Computed values

PbBPO5 in P3121, at 3 GPa; PBEsol; calculated band gap: 4.5 eV
InRh<sub>6</sub>Ir in P4/mmm, no. 123, +3% uniaxial strain along [001]; HSE06; calculated band gap: 0.0 eV
Mn<sub>3</sub>CoFe<sub>2</sub> in P2/m, no. 10, -0.5% biaxial strain in the (010) plane; PBEsol; calculated band gap: 0.0 eV
PbZnCdSe<sub>4</sub> in I-4, no. 82, on the lattice of CdZnSnSe4; PBE0; calculated band gap: 1.7 eV
Hf<sub>2</sub>ZrSiC<sub>4</sub> in R3m, no. 160; HSE06; calculated band gap: 0.0 eV
C40H24S2 in P-1, at 2 GPa; SCC-DFTB+LJ (tight binding); calculated band gap: 1.0 eV; vs expt.: C40H24S2 (P-1): optical gap = 1.81 eV (film, UV-vis absorption onset)
C<sub>4</sub>N<sub>4</sub>O<sub>4</sub>Ge in P2<sub>1</sub>/c, no. 14; B3LYP; calculated band gap: 6.9 eV
CoNi4Ru2Si4 in P3m1; PBEsol; calculated band gap: 0.0 eV
Fe<sub>2</sub>RuV in P4/mmm, no. 123; PBEsol; calculated band gap: 0.0 eV
InMnRh<sub>2</sub> in P4/mmm, no. 123, spins up-up-down; PBEsol+SOC; calculated band gap: 0.0 eV
In<sub>2</sub>HfF<sub>8</sub> in C2/m, no. 12; evGW0@r²SCAN; calculated band gap: 6.6 eV
MoNbSeTe<sub>3</sub> in P-6m2, no. 187; r²SCAN+rVV10; calculated band gap: 0.0 eV
C<sub>2</sub>H<sub>3</sub>N in P2<sub>1</sub>/c, no. 14, at 1.5 GPa; rVV10; calculated band gap: 6.2 eV
ThSeF<sub>2</sub> in Pmmn, no. 59, on the lattice of ThSF2; r2SCAN; calculated band gap: 2.7 eV
Zn<sub>2</sub>NiIr<sub>2</sub>OsTa<sub>2</sub> in C222, no. 21, P-4m2 order; r2SCAN; calculated band gap: 0.0 eV
As<sub>4</sub>Se<sub>5</sub> in P2<sub>1</sub>/m, no. 11; GW (G₀W₀@r²SCAN); calculated band gap: 2.3 eV
Pt<sub>4</sub>MgCa<sub>2</sub>Ge<sub>3</sub> in P-4m2, no. 115; HSE06; calculated band gap: 0.0 eV
ordered Cs<sub>2.5</sub>K<sub>0.5</sub>Sb in P-6m2, no. 187, on the lattice of Cs5KBi2; WC (remark: doubtful: the gap is so narrow that the bands may be crossed or inverted); calculated band gap: 0.0 eV
MgCaSrH<sub>6</sub> in P3m1, no. 156; N12; calculated band gap: 2.3 eV
cubic Ba1 Fe1 O6 Sc1 Sr1 in F-43m; r²SCAN+rVV10 (remark: not the ground state); calculated band gap: 0.7 eV
C<sub>8</sub>H<sub>9</sub>NOS in P-1, no. 2, at 1.5 GPa; B1WC; calculated band gap: 4.4 eV
Cr3Si-type AlNb<sub>3</sub>, -1% uniaxial strain along [001]; rVV10; calculated band gap: 0.0 eV; vs expt.: unstrained AlNb3 (Pm-3n): band gap = 0 eV (a metal, no gap)
VSrSb<sub>2</sub> in R-3m, no. 166, on the lattice of SrZrSb2; rVV10; calculated band gap: 0.0 eV
Ni<sub>2</sub>SrBa<sub>3</sub>Sb<sub>2</sub>O<sub>12</sub> in P-4m2, no. 115, on the lattice of Ba3SrNi2Bi2O12; PBEsol; calculated band gap: 0.0 eV
CrLaCl<sub>2</sub>F<sub>4</sub> in I4/mmm, no. 139, +2% biaxial strain in the (001) plane; HSE06; calculated band gap: 4.2 eV
ScHfIrCo in F-43m; HSE06; calculated band gap: 0.0 eV
Al<sub>4</sub>Hf<sub>2</sub>Y in I4/mmm, no. 139, +0.8% biaxial strain in the (001) plane; HSE06; calculated band gap: 0.0 eV
SnKAs in P6<sub>3</sub>mc, no. 186, -2% biaxial strain in the (10-10) plane; PBEsol; calculated band gap: 0.4 eV; vs expt.: unstrained SnKAs (P63mc): optical gap = 0.65 eV (from a Tauc plot for an indirect gap, at an unstated temperature, by diffuse reflectance)
Ta<sub>2</sub>LuYN<sub>4</sub>O<sub>2</sub> in Fmm2, no. 42, on the lattice of LaLuTa2N4O2; r²SCAN+rVV10; calculated band gap: 1.4 eV
Pb<sub>4</sub>SSe<sub>2</sub>Te in C2/m, no. 12, +1.5% biaxial strain in the (001) plane; r2SCAN; calculated band gap: 0.8 eV
HfNi<sub>2</sub>Si in Pmma, no. 51; PBEsol; calculated band gap: 0.0 eV
CoNbTa<sub>2</sub>Zr<sub>2</sub> in C2/m, no. 12, +1% uniaxial strain along [001]; MS1; calculated band gap: 0.0 eV